DFT results

At the r²SCAN level, triclinic Ag3InF8 [P1] shows a m_e* at 11° from [10−1] of 0.43 mₑ, a m_e* at 23° from [101] of 0.81 mₑ and an effective mass of electrons normal to the (010) plane of 11 mₑ.

According to r²SCAN, hexagonal ScZr2B6 [P6/mmm] has a L* value of 74, a CIELAB a* of -3, a color parameter b* of 0.00 and a chroma C* of 3.

According to HSE06, tetragonal Ho2Cu2O2SeS [P4mm] (remark: 4f levels left out) has a computed lowest direct bandgap of 2.49 eV.

According to r²SCAN, Sr3MgRh2O9 [P-3m1] has a magnetic moment per atom of 0.00 μB/atom.

At the r²SCAN level, Y6Ni2Ga [Immm] shows an average net Bader charge per Y atom of 1.08 e, an average net Bader charge per Ni atom of -2.06 e and an average net Bader charge per Ga atom of -2.37 e.

According to r²SCAN+rVV10, Cs2LiCeAt6 [Fm-3m] has a Ce-site μ_spin magnitude (incl. SOC) of 1.05 μ_B and a total spin mag. moment incl. SO coupling of 1.01 μB per formula unit.

At the r²SCAN+rVV10 level, monoclinic K3Pb2US6 [C2/m] shows a splitting between the top valence band and the next same-spin band of 0.06 eV and an energy distance to the opposite-spin VBM of 0.09 eV.

According to r²SCAN, monoclinic La3Ag4Zn2 [C2/m] has an E_form of -0.33 eV atom⁻¹.

According to r²SCAN+rVV10, monoclinic C30H30Fe2N6O11 [C2] has a computed lowest direct bandgap of 1.84 eV.

According to r²SCAN, monoclinic La2Zr3Ge4 [P2_1/c] has a site-resolved magnetic moment (La) of 0.05 μ_B.

At the r²SCAN level, tetragonal BaMg2In [P4/nmm] shows a spectral width of the hyperbolic regime of 0.00 eV and an average interband contribution to Im(ε) in the 800–2500 nm range of 32.

According to r²SCAN, rhombohedral Ag2GaAl [R3m] has an optical absorption per unit volume of a small spherical particle in water between 400 and 700 nm of 8.7 μm²/μm³ and an optical absorption per unit volume of a small spherical particle in water between 700 and 1350 nm of 2.6 μm²/μm³.

According to r²SCAN, monoclinic Ca2Ag2In3 [C2/m] has an E_form of -0.39 eV atom⁻¹.

At the r²SCAN+rVV10 level, monoclinic Ba6AuBi2I3 [C2/m] shows an average atomic basin volume of barium from Bader analysis of 31.6 Å3, an average atomic basin volume of gold from Bader analysis of 51.3 Å3, an average atomic basin volume of bismuth from Bader analysis of 61.1 Å3 and an average atomic basin volume of iodine from Bader analysis of 56.6 Å3.

At the r²SCAN level, rhombohedral Na4MnCr3Se8 [R-3m] shows an E_form of -1.08 eV atom⁻¹.

At the r²SCAN level, rhombohedral Y8Si3PS4 [R-3m] shows a Re(ε) at 633 nm of 4.8 and an imaginary part of the dielectric function at 633 nm of 10.

According to r²SCAN, trigonal Hf3IrZn2 [P-3m1] has a Drude plasma energy ħΩ_p of 3.19 eV, an rms band velocity at the Fermi level of 3.44 ×10⁵ m/s, a bulk resistivity × electron mean free path of 17.4 ×10⁻¹⁶ Ω m², a smallest intraband plasma frequency of 2.90 eV, a largest principal plasma frequency of 3.32 eV and a product of resistivity and electron mean free path along the most favourable axis of 15.8 ×10⁻¹⁶ Ω m².

At the r²SCAN+U level, rhombohedral LiMn2Cr3O8 [R3m] shows an average net Bader charge per Li atom of 0.90 e, an average net Bader charge per Mn atom of 1.76 e, an average net Bader charge per Cr atom of 1.85 e and an average net Bader charge per O atom of -1.25 e.

According to r²SCAN+rVV10, ZrBi2 [Pnnm] has an atomic volume of 26.9 Å^3/atom.

According to r²SCAN, orthorhombic Ti5C4O [Immm] has a Ti 3d contribution to N(E_F) in states per eV per Ti atom of 0.43, a C 2p contribution to N(E_F) in states per eV per C atom of 0.084 and an O 2p contribution to N(E_F) in states per eV per O atom of 0.065.

At the HSE06 level, C12H15ClFN [P21] shows a computed lowest direct bandgap of 5.28 eV and a computed band gap with SOC of 5.12 eV.

According to r²SCAN+rVV10, triclinic C13H9ClN2O2S [P-1] has an average net Bader charge per C atom of 0.11 e, an average net Bader charge per H atom of 0.14 e, an average net Bader charge per O atom of -1.38 e, an average net Bader charge per N atom of -1.40 e, an average net Bader charge per S atom of 3.16 e and an average net Bader charge per Cl atom of -0.26 e.

According to r²SCAN, monoclinic Tl2AlCr2S6 [C2/m] has a saturation magnetisation μ_0M_s of 0.27 T and a spin polarisation at the Fermi level of 60 %.

At the r²SCAN level, gehlenite Ca2Al2SiO7 shows an atomic volume of 12.3 Å^3/atom. Measurements on it find a volume of 12.57 Å³/atom (diffraction).